DFT results

B2 ZrRu [Pm-3m, no. 221] by DFT-r2SCAN → volume 17.3 Å³/atom; vs lab value: volume = 17.21 Å³/atom (diffraction)
chalcopyrite magnesium silicon phosphide [I-42d, no. 122] by HSEsol → volume 20.5 Å³/atom; vs lab value: volume = 20.65 Å³/atom (diffraction)
Ba4HgO [Cmcm, no. 63] by rev-vdW-DF2 → volume 43.8 Å³/atom
BaSrZn [P4/nmm, no. 129] by rev-vdW-DF2 → volume 38.6 Å³/atom
cubic lanthanum oxide by DFT-r2SCAN → volume 18.4 Å³/atom; vs lab value: volume = 18.62 Å³/atom (diffraction)
K2Cu5Te5 [Cmcm, no. 63] by r²SCAN+rVV10 → volume 25.1 Å³/atom
SrTe3O8 [C2/c] by DFT-HSE06 → volume 14.7 Å³/atom; vs lab value: SrTe3O8 (P42/m): volume = 13.15 Å³/atom (295 K, diffraction)
La3TlC [Pm-3m, no. 221] by DFT-r2SCAN → volume 28.8 Å³/atom
Tl2MgSnTe4 [I-42m] by r²SCAN+rVV10 → volume 32.6 Å³/atom
Ni15Ti4O24 [P-3m1, no. 164] by r²SCAN+U → volume 10.1 Å³/atom
Lu7Ni2Te2 [Imm2, no. 44] by r²SCAN+rVV10 → volume 24.0 Å³/atom; vs lab value: volume = 24.54 Å³/atom (diffraction)
BaAg2GeTe4 [I222] by HSEsol → volume 31.5 Å³/atom